Calculated properties

With r2SCAN, we obtain for AlVO4 (Imma) a volume of 9.5 Å³/atom.
With r2SCAN, we obtain for Fe<sub>7</sub>Ga (Im-3m) a density of 8.03 g/cm³, an energy above competing phases of -5 meV/atom, a cohesive energy of 4.51 eV/atom and a states at Fermi level of 0.39 per eV per atom.
With r2SCAN+rVV10, we obtain for magnesium selenite (Pnma) an energy of formation of -1.81 eV/atom. As measured, MgSeO3 (phase not stated) has a formation enthalpy of -899.75 kJ/mol (298 K).
With r2SCAN+rVV10, at 300 K with vibrations, we obtain for A7 phosphorus a volume at 300 K with vibrations by r2SCAN of 16.01 Å³ per atom. In the lab, P (Cmce) shows a volume of 19.03 Å³/atom (293 K, diffraction).
Calculations on Hf<sub>2</sub>TiO<sub>6</sub> (Pbcn) with HSE06 yield a calculated band gap of 5.12 eV.
Calculations on Mn<sub>5</sub>Sn<sub>7</sub> (I4mm) with r2SCAN yield a shear modulus of 31 GPa and a Young's modulus of 79 GPa.
Calculations on cubic perovskite barium titanate with Meep, on r2SCAN with the gap of HSE06 yield a wire grid's extinction ratio at 248 nm of 29.0 dB and a wire grid's transmittance at 248 nm of 43 %.
With r2SCAN with the coupling to phonons, we obtain for Sc<sub>2</sub>NbC<sub>2</sub>Se (P-3m1) (spin-orbit: if heavy) a Sommerfeld coefficient γ in r2SCAN, with any correction for spin-orbit coupling of 4.36 mJ/(mol K²).